SrLa2SnO6 (space group R-3) (-3% uniaxial strain along [11-20]) was studied in PET-OMat-S (machine-learned potential), where its volume equals 16.0 Å³/atom.
Within PBEsol, ScInS2 (space group R-3m) (remark: doubtful: the gap is so narrow that the bands may be inverted) is found to have a mean electron effective mass of 0.95 m_e.
When unstrained TiAu (Pm-3m) is measured, the volume is 17.23 Å³/atom (diffraction). Within PET-OMat-S (machine-learned potential), B19 TiAu (space group Pmma) (biaxial ε∥ = +1.5%, (001) plane) is found to have a volume of 17.4 Å³/atom.
Within HSE12s, InGaNAs (space group Pmc2_1) is found to have a calculated band gap of 0.43 eV.
Sn2HfS2Se4 (space group P3m1) was studied in PET-OMAD-S+D3(BJ) (machine-learned potential), where its lowest optical phonon at the zone centre (negative if imaginary) equals 24.32 cm⁻¹.
Within r2SCAN+D3(BJ), ZnY2O4 (space group Fd-3m) is found to have a mean electronic relative permittivity of 3.882, a long-wavelength refractive index (mean over directions) of 1.970 and a birefringence (extraordinary less ordinary index) of 0.000.
Rb4AuBr3 (space group Cmmm) was studied in PET-OMAD-S (machine-learned potential) (remark: without LO-TO splitting), where its highest zone-center phonon frequency equals 91 cm-1.
TaPt2S3Se3 (space group P3m1) (ε_[1-100] = -1.6%, uniaxial) was studied in r2SCAN+D3(BJ), where its density of states within about 0.2 eV of the Fermi level equals 0.233 states/eV per atom, its energy relative to the unstrained cell equals 2.158 meV/atom and its uniaxial stress, positive in tension equals -2.104 GPa.
Within r²SCAN, TiAu4 (space group I4/m) (biaxial ε∥ = +2.4%, (110) plane) (remark: without LO-TO splitting) is found to have a highest zone-center phonon frequency of 197 cm-1.
ScAgSSe (space group R3m) was studied in LAK, where its mean electron effective mass equals 0.76 m_e.
Within HSE06, TiAuAg2 (space group I4/mmm) (on the lattice of ScAuAg2) is found to have a net magnetic moment of 0.43 μB/atom.
Au3Mn2 (space group I4/mmm) was studied in PBEsol (remark: not the ground state), where its bulk modulus equals 146 GPa.
CsZnTlH4 (space group I4mm) was studied in r²SCAN, where its mean electron effective mass equals 0.62 m_e.
Ga (elemental gallium) (space group R-3m) (P = 3 GPa) was studied in HSE06, where its lowest optical phonon at the zone centre (negative if imaginary) equals 33.12 cm⁻¹.
Sn4SSeTe2 (space group R3m) (biaxial ε∥ = +3.6%, (11-20) plane) was studied in SOGGA, where its volume equals 28.6 Å³/atom.
Within r²SCAN, LiAgCu (space group P3m1) is found to have a density of states within about 0.2 eV of the Fermi level of 0.277 states/eV per atom, a mean Fermi velocity of 10.81 10⁵ m/s, a Drude plasma energy (mean over directions) of 7.803 eV, a Drude plasma energy (in the basal plane) of 8.689 eV, a Drude plasma energy (along c) of 5.630 eV and a resistivity times mean free path, ρλ (mean over directions) of 9.042 10⁻¹⁶ Ω m².
HfZrZn2Cu2Al2 (space group P-4m2) was studied in r²SCAN, where its formation energy equals -0.26 eV/atom.
K2ZnZrS4 (space group P2/m) was studied in PET-MAD-S 1.6 (machine-learned potential), where its formation energy equals -1.50 eV/atom.
Within revTPSS, AuPd (space group P-6m2) is found to have a density of states within about 0.2 eV of the Fermi level of 0.625 states/eV per atom and a mean Fermi velocity of 5.172 10⁵ m/s.
B7NAs6 (space group I-4m2) (in the unit cell of B7NP6) was studied in HSE06, where its calculated band gap equals 0.56 eV.
Within r2SCAN+rVV10, ScInSb2S6 (space group R3m) (biaxial ε∥ = -3%, (0001) plane) is found to have an energy relative to the unstrained cell of 18.21 meV/atom and a mean in-plane stress, positive in tension of -4.343 GPa.
Ga5NAs4 (space group I-4) was studied in GFN1-xTB (tight binding) (remark: without LO-TO splitting), where its highest zone-center phonon frequency equals 343 cm-1.
Within PET-MAD-S 1.6 (machine-learned potential), Ca2RuZn3 (space group R-3m) is found to have a shear modulus (Hill average) of 27.89 GPa, a Young's modulus (Hill average) of 74.28 GPa, an elastic constant C11 of 92.91 GPa, an elastic constant C12 of 50.66 GPa, an elastic constant C13 of 64.29 GPa and an elastic constant C33 of 139.1 GPa.
Within r²SCAN, Al4SiC4 (space group P63mc) (+1% uniaxial strain along [1-100]) is found to have a lowest optical phonon at the zone centre (negative if imaginary) of 84.59 cm⁻¹.
HgZn2SSe2 (space group P3m1) was studied in r²SCAN, where its hole mass (harmonic mean over directions) equals 0.209 m_e.
Within r²SCAN, Ba2AgAuSb2 (space group Pc) (remark: without LO-TO splitting) is found to have a highest zone-center phonon frequency of 158 cm-1.
Sc2GeSe (space group R-3m) (sheared by +1.12% between the [0001] and [1-100] axes) was studied in SevenNet-l3i5 (machine-learned potential), where its lowest optical phonon at the zone centre (negative if imaginary) equals 106.7 cm⁻¹.
Within HSE06, HgSc2Se2Te2 (space group C2) (+1.5% biaxial strain in the (001) plane) is found to have a calculated smallest direct gap of 2.106 eV.
Within MS1, CdTe5 (space group P2/m) is found to have a density of states within about 0.4 eV of the Fermi level of 0.438 states/eV per atom.
Within HSE06, ScAl3O6 (space group P-6m2) (in the unit cell of ScGa3O6) is found to have a calculated band gap of 4.20 eV.
Within PET-OMat-S (machine-learned potential), In4GaSb5 (space group Imm2) (remark: without LO-TO splitting) is found to have a highest zone-center phonon frequency of 187 cm-1.
As measured, unstrained WS2 (P63/mmc) has a highest zone-centre phonon of 438.3 cm⁻¹ (powder, 300 K, infrared reflectance). Within PET-MAD-S 1.6+D3(BJ) (machine-learned potential), 2H-tungsten(IV) sulfide (sheared by +6.75% between the [0001] and [1-100] axes) (remark: without LO-TO splitting) is found to have a highest zone-center phonon frequency of 424 cm-1.